First-principles data

compound	symmetry	case	expt.	method	remark	calculated bandgap [eV]
GeO6Si2	C2	under biaxial strain of +0.5% in the (010) plane	-	DFT (PBE)	-	4.39
NaNbO3	R3m	under biaxial strain of +2.4% in the (0001) plane	unstrained NaNbO3 (Pbcm): band gap 3.4 eV (photoconductivity)	DFT (r2SCAN)	doubtful	2.84
TiPS3	C2/m	-	-	hybrid DFT (HSE06)	-	0.00
B5N8Sc3	P3m1	-	-	r²SCAN+D3(BJ)	-	0.00
Na12In2CuAgO8	Amm2	-	-	DFT (PBE)	-	0.00
AlBP2	Pmn2_1	-	-	HSE06@PBE	-	1.16
CNNbTa	R3m	-	-	WC	-	0.00
Br2Cl2MnZn	C2/m	-	-	r²SCAN0	-	4.99
AlGa2N3	Cmc2_1	uniaxially strained by +3.6% along [010], zero transverse strain	AlGa2N3 (alloy, P63mc): band gap 4.09 eV (film, photoluminescence peak)	HSE06@PBE	-	3.65
F2V	P4_2/mnm	-	-	r²SCAN0	-	4.28
GeSb2SeTe3	R3m	under biaxial strain of +1.6% in the (0001) plane	-	DFT (PBE)	-	0.00
Ag5In3Se4	Cm	-	-	DFT (PBEsol)	-	0.00
Ni2Pt	P-3m1	-	-	DFT (r2SCAN)	-	0.00
Si11Sn	Cm	under biaxial strain of +1.5% in the (001) plane	-	HSE06@PBE	doubtful: the step to a band edge, which was taken from another method's bands, may not hold here	0.72
O7SSi2Sn2	Cm	-	-	PBE0@PBE	-	3.01
O8Si3Ti	Cmmm	-	-	B3LYP	-	3.90
CoMnPd3Pt3	Pmm2	lattice fixed to that of MnCoPd3Ni3	-	DFT (PBE)	-	0.00
CNTiW	R3m	pressure: 12 GPa	-	DFT (r2SCAN)	-	0.00
ordered In0.8Ga0.2P0.6Sb0.4	Cm	-	-	DFT (PBEsol)	-	0.00
BCSi4Ti12	P-62m	(0001) biaxial strain, ε∥ = +1.6%, ε⊥ = 0	-	DFT (PBE)	-	0.00
Suzuki phase F8Li6Mg	-	(110) biaxial strain, ε∥ = +2%, ε⊥ = 0	-	HSE06@PBE	-	10.42
rock-salt PbTe	Fm-3m	at 3 GPa	PbTe (rock-salt, Fm-3m) at ambient pressure: band gap 0.3 eV	PBE0@PBE	-	1.31
Ge3V	Pm-3n	uniaxial [111] strain of -1.5%	-	DFT (PBEsol)	-	0.00
ordered Sc0.75Al0.25N	P4/mmm	-	-	DFT (PBEsol)	doubtful: the gap is so narrow that the bands may be crossed or inverted	0.07
ordered Hf0.5Zr0.5Br2Cl2	P2	-	-	HSE06@PBE	-	4.36
Bi2GeTe4	-	nanosheet, uniaxial Δa/a0 = +2%, with a the shortest lattice vector	-	DFT (PBEsol)	-	0.17
PbTiO3	R3m	-	-	GW (G0W0@PBE)	-	4.09
ordered ZnGe0.5Si0.5N2	P2_1	+2.25% shear, axes [001] and [010]	-	HSE06@PBE	-	4.16
C2SiZr	P3m1	-	-	DFT (PBEsol)	-	0.24
HfS3SeW	-	nanosheet	-	DFT-LDA	-	0.00
ordered Mg0.5Cd0.25Zn0.25S	P4mm	pressure: 4.5 GPa	-	HSE06@PBE	-	1.54
CdSSe4	Pmn21	-	-	rev-vdW-DF2	-	0.45